Simulation summary

Cs₂MnCrS₄ (cesium manganese chromium sulfide) in C2 was studied in DFT-r2SCAN, where its average volume per atom equals 31.6 Å³ per atom.
CsF₆I in Fm3̄m was studied in DFT-PBE, where its average volume per atom equals 32.3 Å³ per atom.
EuSO4 in I-42m was studied in DFT-r2SCAN, where its enthalpy of formation equals -2.34 eV per atom.
Within HSEsol, BaCaO2 in P63/mmc is found to have an enthalpy of formation of -2.81 eV per atom.
FeIn₂F₄ (iron indium fluoride) in I4/mmm was studied in r2SCAN+U, where its largest local moment equals 3.42 Bohr magnetons, its volume magnetization μ0M equals 0.00 T and its E(lowest non-FM order) − E(FM) equals -27 meV per magnetic atom.
CeCoAl intermetallic in Pnma was studied in DFT-r2SCAN, where its computed electronic band gap equals 0.00 eV.
Mg₃SiTe in R3c was studied in DFT-PBE, where its computed electronic band gap equals 0.32 eV.
In the lab, BaO4W (I41/a) shows a formation enthalpy of -402 kcal/mol (298 K). Within r2SCANh, tetragonal BaO₄W is found to have an enthalpy of formation of -2.86 eV per atom.
Within r2SCAN+U, FeTa₂MoO₈ (iron tantalum molybdenum oxide) in Imm2 is found to have a density of 7.65 g cm⁻³ and a ΔE vs. competing phases of 36 meV per atom.
Within QSGW, KAgF₄ (potassium silver fluoride) in I4/mcm is found to have a lowest direct quasiparticle bandgap at the QSGW level of 7.93 eV.
Within DFT-r2SCAN, FeTh₂N₄ (iron thorium nitride) in I4/mmm is found to have a density of 9.64 g cm⁻³, a ΔE vs. competing phases of 147 meV per atom, an energy of cohesion of 6.24 eV per atom and a D(EF) of 0.45 per eV per atom.
CsVO2Se in Cmc21 was studied in DFT-PBE, where its average volume per atom equals 32.3 Å³ per atom.
The (211) surface of B2 YAu in Pm-3m was studied in DFT-r2SCAN, where its WF equals 3.19 eV.
Within r2SCAN+U, Zn₃CoScO₆ (zinc cobalt scandium oxide) in R3m is found to have an enthalpy of formation of -2.05 eV per atom.
Within r2SCAN+U, CdFeF₄ (cadmium iron fluoride) in P2₁/c is found to have a computed electronic band gap of 1.44 eV.
CsFeOSe in C2/m was studied in DFT-r2SCAN, where its net spin moment equals 0.00 μB/atom.
Within r2SCAN+U, KTl₂CrF₆ (potassium thallium chromium fluoride) in Fm3̄m is found to have a density of 5.98 g cm⁻³ and a ΔE vs. competing phases of -19 meV per atom.
Within DFT-HSE06, C₂O₄Zn in C2/m is found to have a computed minimum direct band gap of 4.09 eV.
Within DFT-r2SCAN, Ti7In in P-6m2 is found to have a computed electronic band gap of 0.00 eV.
B₃CaGe in C2/m was studied in DFT-PBE, where its enthalpy of formation equals -0.37 eV per atom.
Within r2SCAN+rVV10, Bi₂S₃ (bismuth sulfide) in R3̄m is found to have a net spin moment of 0.00 μB/atom.
Within DFT-r2SCAN, Ag2PdBr3Cl3 in P31m is found to have a net spin moment of 0.00 μB/atom.
Within DFT-PBE, LiSr2Be2N3 in C2/c is found to have a density of 3.65 g cm⁻³, a ΔE vs. competing phases of 47 meV per atom and an energy of cohesion of 4.30 eV per atom.
As measured, KFe2S3 (Cmcm) has a volume of 22.56 Å³/atom (diffraction). Within DFT-PBE, KFe₂S₃ (potassium iron sulfide) in Cmcm is found to have an average volume per atom of 22.7 Å³ per atom.